| crystal | symmetry | system | theory | remark | result | expt. |
|---|---|---|---|---|---|---|
| MnRh5Se8 | I-4m2 | Ir substituting for Rh (4-fold site), 1 in 10 | DFT (r2SCAN) | doubtful | D(E) averaged from about 0.4 eV below to about 0.4 eV above E_F 0.379 states/eV per atom; spin polarization ratio near the Fermi energy 6.58 %; net magnetic moment of the simulation cell (spin only) 4.045 μB; highest spin magnetic moment among all atomic sites 4.075 μB | - |
| AlVO4 | F-43m | - | r2SCAN+rVV10 | - | theoretical largest energy gap near the Fermi level 3.752 eV; theoretical gap between the highest occupied and lowest unoccupied levels 3.752 eV | - |
| KLi2SbSe4 | I-42m | Br_Se, 1 in 16 | DFT-PBEsol | - | net magnetic moment of the simulation cell (spin only) 0.924 μB; highest spin magnetic moment among all atomic sites 0.148 μB | - |
| SnGe6Si | Cm | neutral V_Sn (next to 2 Ge and 2 Si), 32-atom cell, from the pure elements | revTPSS | doubtful: it includes the strain energy of another functional's geometry | ΔE_f 2.5 eV | - |
| Ba2GeNAs(010) | P2_1/m | 6.3 Å film | DFT (r2SCAN) | - | γ_surf 0.5 J m⁻² | - |
| KTl | Cmce | neutral V_K (next to 4 K and 6 Tl), 24-atom cell | r2SCAN+D4 | - | net magnetic moment of the simulation cell (spin only) 0.986 μB; highest spin magnetic moment among all atomic sites 0.052 μB | - |
| MoGe2O6(001) | C2/c | 10.6 Å film | hybrid DFT (HSE06) | - | theoretical energy band gap 2.0 eV | - |
| Ti2Ir3Rh3 | P-6m2 | neutral Ir-on-Rh antisite, 24-atom cell | hybrid DFT (HSE06) | - | D(E) averaged from about 0.4 eV below to about 0.4 eV above E_F 0.557 states/eV per atom | - |
| KMnVF6 | P312 | (11-20) surface, 5.5 Å film | HISS | - | theoretical energy band gap 5.7 eV | - |
| eta-manganese(II) nitride | - | - | DFT (r2SCAN) | not the ground state | D(E) averaged from about 0.2 eV below to about 0.2 eV above E_F 0.390 states/eV per atom; spin polarization ratio near the Fermi energy 13.62 %; highest spin magnetic moment among all atomic sites 3.364 μB | ordered moment 3.4 μB (for Mn, 11 K, neutron powder diffraction) |
| ZrTaC2 | P3m1 | neutral V_Zr (site 2 of 3), 36-atom cell | r2SCAN+SOC | - | D(E) averaged from about 0.4 eV below to about 0.4 eV above E_F 0.262 states/eV per atom | - |
| Sn2GeSiO8(010) | Imm2 | 9.7 Å film | MS-PBEl | - | CBM depth below vacuum 5.7 eV | - |
| HfCoGe | P4/nmm | neutral V_Co, 24-atom cell | DFT (r2SCAN) | - | D(E) averaged from about 0.4 eV below to about 0.4 eV above E_F 0.593 states/eV per atom | - |
| Ir3ZnGa2 | P4/mmm | - | PET-MAD-S 1.6 (machine-learned potential) | - | formation energy -0.4 eV/atom | - |
| K2PdF3Br | Amm2 | - | hybrid DFT (HSE06) | doubtful | hole eff. mass (directional harmonic avg.) 1.501 mₑ | - |
| Sr5CaSn10 | Amm2 | - | LAK | doubtful: it includes the strain energy of another functional's geometry | formation energy -0.5 eV/atom | - |
| Pt4Sn(100) | I4/m | 9.4 Å film | vdW-DF2 | doubtful: it includes the strain energy of another functional's geometry | γ_surf 0.7 J m⁻² | - |
| RuAl2 | Fddd | Hf substituting for Al, 1 in 16 | r2SCAN+D3(BJ) | - | substitution energy 1.7 eV | - |
| zircon-type lutetium orthovanadate | - | Ru_V, 1 in 6 | DFT (r2SCAN) | - | unit-cell parameter a 7.026 Å; c-axis length 6.259 Å; ⟨d_NN⟩ (dopant site, 4-fold coordination) 1.808 Å; change in average atomic volume 0.985 % | - |
| Sc2FeAu | P4/mmm | - | TM | - | D(E) averaged from about 0.4 eV below to about 0.4 eV above E_F 0.545 states/eV per atom | - |
| WAlO4 | Cmmm | Sb_W, 1 in 4 | DFT (r2SCAN) | doubtful: two programs disagree under PBEsol | substitution energy 2.1 eV | - |
| SrYGa4 | I-4m2 | (100) surface, 8.4 Å film | hybrid DFT (HSE06) | - | theoretical energy band gap 0.0 eV | - |
| Li4OsH6 | R-3c | - | WC | - | theoretical largest energy gap near the Fermi level 2.640 eV; theoretical gap between the highest occupied and lowest unoccupied levels 2.640 eV | - |
| Fe3PtPd2(110) | Pmmm | 4.3 Å film | DFT (r2SCAN) | - | D(E) averaged from about 0.2 eV below to about 0.2 eV above E_F 0.657 states/eV per atom; highest spin magnetic moment among all atomic sites 3.245 μB | - |